Simulation summary

## B20 AuBe, (001) surface plane, 11.6 Å film
r2SCAN+D3(BJ)-ATM results
E$_{vac}$ − E$_{F}$: 4.77 eV

## CoNiSi$_{4}$ (P4/mmm), (101) surface plane, 9.3 Å film
GGA-PBEsol results
E$_{vac}$ − E$_{F}$: 5.07 eV

## indium monoselenide (Pnnm), (010) surface plane, 11.1 Å film
r²SCAN results
E$_{vac}$ − E$_{F}$: 4.41 eV
observed: InSe (R3m): work function 4.5 eV ((001) face, XPS secondary-electron cutoff)

## L12 AuCu3 (Pm-3m), (111) surface, 8.6 Å film
GGA-PBE results
E$_{vac}$ − E$_{F}$: 4.90 eV

## TiGa3 (Pm-3m), (111) surface, 9.1 Å film
r²SCAN results
E$_{vac}$ − E$_{F}$: 4.33 eV

## MoPt$_{2}$, (001) thin film, about 12 Å thick
GGA-PBEsol results
E$_{vac}$ − E$_{F}$: 5.57 eV

## SnZrS$_{2}$Se$_{2}$, atomically thin sheet
LDA results
remark: doubtful
E$_{vac}$ − E$_{F}$: 6.37 eV

## ScVSi$_{4}$, (110) thin film, about 8 Å thick (on the ordered crystal's own axes)
GGA-PBE results
E$_{vac}$ − E$_{F}$: 3.84 eV

## PdAl, (001) film, about 7 Å thick, with Ge for the outermost Al
GGA-PBEsol results
E$_{vac}$ − E$_{F}$: 4.53 eV

## TiPdSi$_{2}$ (P2$_{1}$/m), (010) surface plane, 5.3 Å film
GGA-PBE results
E$_{vac}$ − E$_{F}$: 4.35 eV

## rock-salt TiC (Fm-3m), (110) surface, 6.1 Å film
GGA-PBEsol results
E$_{vac}$ − E$_{F}$: 3.66 eV
observed: work function 3.7 eV ((110) face)

## niobium, (311) surface plane, 5.0 Å film
PW91 results
E$_{vac}$ − E$_{F}$: 3.66 eV
observed: work function 4.29 eV ((311) face)

## Li$_{2}$IrGa (F-43m), (110) surface plane, 4.2 Å film
GGA-PBEsol results
E$_{vac}$ − E$_{F}$: 3.47 eV

## α-strontium disilicide, (001) surface plane, 4.9 Å film
r²SCAN results
E$_{vac}$ − E$_{F}$: 3.31 eV

## CoCu$_{3}$ (R-3m), (11-20) surface plane, 7.5 Å film
GGA-PBEsol results
E$_{vac}$ − E$_{F}$: 4.54 eV

## Pt$_{2}$GeSi (P2$_{1}$/m), (010) surface plane, 3.7 Å film
rSCAN results
E$_{vac}$ − E$_{F}$: 5.09 eV

## HfWN$_{2}$ (P-6m2), (11-20) surface plane, 8.8 Å film
GGA-PBEsol results
E$_{vac}$ − E$_{F}$: 4.27 eV

## Mg2PtSi (P63/mmc), (10-10) surface, 3.7 Å film
GGA-PBE results
E$_{vac}$ − E$_{F}$: 3.01 eV

## Li$_{2}$F (P-3m1), (11-20) surface plane, 4.3 Å film
GGA-PBE results
E$_{vac}$ − E$_{F}$: 2.63 eV

## PtPdMg$_{2}$ (C2/m), (010) surface plane, 6.0 Å film
GGA-PBE results
E$_{vac}$ − E$_{F}$: 3.84 eV

## Ba$_{2}$Si$_{3}$Ge (Imm2), (010) surface plane, 4.7 Å film
GGA-PBE results
E$_{vac}$ − E$_{F}$: 2.25 eV

## carbon (Fmmm), atomically thin sheet, 2 layers
LDA results
E$_{vac}$ − E$_{F}$: 4.52 eV
observed: C (graphene): work function 4.5 eV (monolayer, neutral graphene)

## actinium (Fm-3m), (110) surface plane, 5.9 Å film
LDA results
E$_{vac}$ − E$_{F}$: 2.93 eV

## SbAs, (11-20) film, about 10 Å thick, with Bi for the outermost Sb
HSE results
remark: doubtful
E$_{vac}$ − E$_{F}$: 4.30 eV